DFT results

crystal  symmetry  system  observed  functional  result
cobaltous oxide (CoO)  Pm3̄n, No. 223  double counting: following, kelvin: 600  -  PBEsol+DMFT at 600 K, paramagnetic  PM-phase electronic gap within DMFT 2.7 eV; DMFT long-time local moment along one axis in the paramagnetic state, maximum over sites 2.9 μB; max. local √⟨m_z²⟩ (DMFT) 2.90 μB
V₄La₃O₁₂  Im3̄, No. 204  -  -  GGA-PBE  bulk modulus B0 178 GPa
SnCs₂I₄Br₂  Imm2, No. 44  -  SnCs2I4Br2 (alloy, Fm-3m): band gap 1.4 eV (film, from diffuse reflectance spectra)  r2SCAN+rVV10  computed energy gap 0.53 eV
Be₄MgTeSe₄  P2₁, No. 4  compare: mixture  -  LDA against the same mixture  ΔE_LDA vs. competing-phase mixture 44 meV/atom
AuRbCl₃  C2/m, No. 12  -  -  HSEsol  computed smallest direct gap 2.09 eV; computed SOC-corrected band gap 1.90 eV; D_calc 4.35 g cm⁻³; energy relative to competing phases -5 meV/atom
AlMo₃Si₅  I4mm, No. 107  non-spin-polarized  -  r²SCAN  atomic volume 13.6 Å3/atom
Mn2ZrSn  Fm-3m  -  -  r²SCAN  enthalpy of formation -0.21 eV/atom
AcNaSe₂  P6₃mc, No. 186  -  -  an optimally tuned hybrid (PBE-based)  tuned short-range Hartree–Fock exchange fraction 41.0 %; quadratic spread of the Wannier function used to tune the functional 2.69 Å²
BaPb₂PF₁₁  Cmmm, No. 65  -  -  HSE  computed energy gap 6.48 eV
RbH₂I₂  P4̄m2, No. 115  -  -  r²SCAN  enthalpy of formation -0.69 eV/atom
Ta₂TiB₆  P6/mmm, No. 191  ion: Cu, by: interstitial  -  the learned potential PET-MAD (on structures that it relaxed and DFT didn't)  Cu interstitial migration barrier (MLIP) 0.31 eV
Ta₂ZrS₆  P3̄1m, No. 162  -  -  GGA-PBE  computed energy gap 0.00 eV
NiO  Fm-3m  transition: Néel  -  r2SCAN+U+rVV10 fit to orders, mean field  molecular-field Néel point (fit to ordered spin states) 468 K
Ni₅Co₂La₂B₆  C2/m, No. 12  -  -  GGA-PBE  enthalpy of formation -0.38 eV/atom
ordered Cs₁.₅K₁.₅GdCl₆  P1, No. 1  -  -  r2SCAN+rVV10  D_calc 3.13 g cm⁻³; energy relative to competing phases 16 meV/atom; cohesive energy of the solid 3.98 eV/atom
Ba₄NI₃Cl₂  P1, No. 1  -  -  r2SCAN+rVV10  enthalpy of formation -2.07 eV/atom